First-principles data

tetragonal ordered Sc0.5Ga0.5N (P4/mmm) (fixed ScInN2 cell) was studied in PET-OMAD-S (machine-learned potential), where its G_VRH equals 88.96 GPa, its Young's modulus (Voigt–Reuss–Hill average) equals 209.4 GPa, its elastic stiffness coefficient c11 equals 287.9 GPa, its elastic stiffness coefficient c12 equals -38.17 GPa, its elastic stiffness coefficient c13 equals 80.51 GPa and its elastic stiffness coefficient c33 equals 152.1 GPa. Within PBEsol, orthorhombic Al1 W1 (Cmme) is found to have a theoretical electronic band gap of 0.00 eV. orthorhombic O5 Sb2 Si1 (Cmc2_1) was studied in PBE0@PBE, where its theoretical electronic band gap equals 4.57 eV. orthorhombic Cu1 O1 S1 Sr1 (Pmmm) was studied in PBE, where its volume per atom equals 18.5 Å3/atom. tetragonal Ba2 O6 Sn1 Zr1 (P4/mmm) (under uniaxial strain of -2% in the [001] direction) was studied in PBEsol (remark: doubtful), where its directionally averaged hole effective mass (harmonic mean) equals 1.085 m_0. Er3CoSi3 (C2/m) was studied in PBE, where its formation energy per atom equals -0.80 eV atom⁻¹. Within r2SCAN, cubic platinum (Pt) (Fm-3m) (under 16 GPa) is found to have a volume per atom of 14.6 Å3/atom. Experiment gives Pt (Fm-3m) at ambient pressure a volume of 15.08 Å³/atom (diffraction). rhombohedral Sm1 Sr1 (R-3m) was studied in PBE, where its theoretical electronic band gap equals 0.00 eV. Within PBEsol, ReGe2 (I4/mmm) is found to have a bulk modulus of 188 GPa. Within PBE, monoclinic Al2 Ba1 Fe2 (C2/c) is found to have a maximum local spin moment of 1.960 μB. Sr2ZrRuO6 (I4/m) was studied in SevenNet-0 (machine-learned potential), where its formation energy per atom equals -2.53 eV atom⁻¹. Within PBE, PdGa2 (I4/mcm) (remark: doubtful) is found to have a c of 5.522 angstrom.